Calculated properties

SrAs2O6 (P-31m)
functional: DFT-LDA
lattice constant a: 4.867 Å
lattice constant c: 5.362 Å
density: 5.034 g/cm³
mean distance to the nearest neighbour: 1.912 Å
shortest distance from Sr to its first shell of neighbours: 2.479 Å
longest distance from Sr to its first shell of neighbours: 2.479 Å
experiment: a = 4.85, c = 5.41 Å (PbSb2O6 type)

alpha-BeCl2 (Ibam)
functional: r2SCAN+D3(BJ)
lattice constant a: 5.178 Å
lattice constant b: 9.737 Å
lattice constant c: 5.203 Å
density: 2.023 g/cm³
mean distance to the nearest neighbour: 2.025 Å
shortest distance from Be to its first shell of neighbours: 2.025 Å
experiment: a = 5.285, b = 9.807, c = 5.227 Å (diffraction, on the paper's own axes), density 1.9 g/cm³ (orthorhombic, 298 K)

Ti2Nb3N5 (P-6m2, hexagonal)
functional: DFT-LDA
lattice constant a: 2.897 Å
lattice constant c: 13.82 Å
density: 7.348 g/cm³
mean distance to the nearest neighbour: 2.161 Å

FePtNi2 (Pmm2, orthorhombic), +1.5% uniaxial deformation along [100]
functional: GGA-PBEsol
lattice constant a: 3.737 Å
lattice constant b: 3.671 Å
lattice constant c: 10.52 Å
density: 12.71 g/cm³
mean distance to the nearest neighbour: 2.509 Å
shortest distance from Fe to its first shell of neighbours: 2.438 Å